DFT results

Crystal	Symmetry	Method	Mean atomic volume [A^3/atom]	expt.
GaMgIO6	P-31c	r²SCAN	10.9	-
barium aluminum germanide BaAl2Ge2	I4/mmm	r²SCAN	23.3	volume = 23.56 Å³/atom (diffraction)
Tb3O8Se2Cl	Pnma	r²SCAN	15.6	-
Hf3TiIn	Cmcm	r²SCAN	21.0	-
lanthanum manganese silicide LaMn2Si2	Imma	r²SCAN	18.8	LaMn2Si2 (I4/mmm): volume = 18.03 Å³/atom (diffraction)
Ti3CTe3	P2_1/m	r2SCAN+rVV10	20.4	-
La3Co3Sn	P63/m	r²SCAN	24.9	-
Sr2Au2Bi intermetallic	P4/mbm	r2SCAN+rVV10	28.0	-
silver copper chloride AgCu5Cl12	P-1	r2SCAN+U+rVV10	21.3	-
CaBa3P2Cl2	Cm	r2SCAN+rVV10	32.3	-
La2Co3IrAs4	P-4m2	r²SCAN	17.1	-
SrZn2Ge2	I4/mmm	r²SCAN	20.5	-
CuAg3Zn4 intermetallic	P4/mmm	r²SCAN	14.7	-
CuVP2O8	P2_1/m	r²SCAN	11.2	-
calcium copper silver arsenide CaCu2AgAs2	P-3m1	r²SCAN	18.2	-
rubidium palladium hydride RbPd2H	Fd-3m	r²SCAN	17.9	-
Ni4CuSn	C2/m	r²SCAN	12.0	-
sodium gallium antimonide Na2Ga3Sb3	Pnma	r2SCAN+rVV10	25.9	-
Y5Zn2Sn intermetallic	I4/mcm	r²SCAN	26.4	-
LaMgRh4	F-43m	r²SCAN	17.6	-
sodium yttrium neptunium selenide Na3Y3NpSe8	R-3m	r2SCAN+rVV10	26.8	-
C10H6Br4Cl2CuN2	C2/c	r2SCAN+rVV10	15.0	-
ytterbium magnesium hydride Yb4Mg3H14	P-62m	r²SCAN	10.3	-
cesium manganese gold selenide Cs2MnAuSe4	Amm2	r2SCAN+rVV10	40.9	-